{"compound": "lanthanum yttriate (LaYO3)", "space_group": "P3m1, trigonal", "system": "-1.5% biaxial strain in the (10-10) plane", "method": "DFT (PBE)", "atomic volume [Å³ per atom]": 15.1}
{"compound": "WVGe2", "space_group": "Pmm2", "method": "DFT (PBE)", "atomic volume [Å³ per atom]": 15.3}
{"compound": "Sr2TiN2Br2", "space_group": "I4/mmm, tetragonal", "system": "-1.6% uniaxial strain along [001]", "method": "PET-OMAD-S (machine-learned potential)", "atomic volume [Å³ per atom]": 19.4}
{"compound": "GaTlSe2", "space_group": "R-3m", "method": "PET-OMat-S (machine-learned potential)", "atomic volume [Å³ per atom]": 25.2, "experiment": "GaTlSe2 (I4/mcm): volume 26.01 Å³/atom (diffraction)"}
{"compound": "TaWMo2Si8", "space_group": "Pmmm, orthorhombic", "system": "+0.75% biaxial strain in the (100) plane", "method": "PET-OMat-S (machine-learned potential)", "atomic volume [Å³ per atom]": 14.0}
{"compound": "TaSi4C5", "space_group": "P3m1, trigonal", "method": "PET-OMat-S (machine-learned potential)", "atomic volume [Å³ per atom]": 11.2}
{"compound": "Ni6BSi2", "space_group": "P-62m, hexagonal", "system": "+0.5% biaxial strain in the (0001) plane", "method": "DFT (PBE)", "atomic volume [Å³ per atom]": 10.4, "experiment": "unstrained Ni6BSi2 (P-62m): volume 10.38 Å³/atom (diffraction)"}
{"compound": "CuBiSCl2", "space_group": "Cmcm, orthorhombic", "system": "+2% uniaxial strain along [100]", "method": "PBE+D3(BJ)", "atomic volume [Å³ per atom]": 21.4, "experiment": "unstrained CuBiSCl2 (Cmcm): volume 21.81 Å³/atom (diffraction)"}
{"compound": "SrCeNiO4", "space_group": "I4mm, tetragonal", "method": "SevenNet-l3i5 (machine-learned potential)", "atomic volume [Å³ per atom]": 13.3}
{"compound": "Ge2OF2", "space_group": "C2/m, monoclinic", "system": "-1% biaxial strain in the (001) plane", "method": "r2SCAN+rVV10", "atomic volume [Å³ per atom]": 15.2}
{"compound": "rutile vanadium(IV) oxide", "space_group": "P42/mnm, tetragonal", "method": "DFT (PBE)", "atomic volume [Å³ per atom]": 10.0, "experiment": "volume 9.77 Å³/atom (diffraction)"}
{"compound": "columbite titanium(IV) oxide", "system": "+1% uniaxial strain along [001]", "method": "Buckingham (force field)", "atomic volume [Å³ per atom]": 10.0, "experiment": "unstrained TiO2 (P42/mnm): volume 10.40 Å³/atom (diffraction)"}
{"compound": "Ta3Ni3GeSi2", "space_group": "P-62m", "system": "at 12 GPa", "method": "CHGNet 0.3.0 (machine-learned potential)", "atomic volume [Å³ per atom]": 13.1}
{"compound": "B8N7P", "space_group": "Cm, monoclinic", "system": "+0.8% uniaxial strain along [100]", "method": "GFN1-xTB (tight binding)", "atomic volume [Å³ per atom]": 6.6}
{"compound": "La2NiCdSb4", "space_group": "P-4m2, tetragonal", "method": "DFT (PBEsol)", "atomic volume [Å³ per atom]": 25.0}
{"compound": "cubic rubidium hexabromostannate(IV)", "system": "+1.5% biaxial strain in the (110) plane", "method": "DFT-LDA", "atomic volume [Å³ per atom]": 30.5}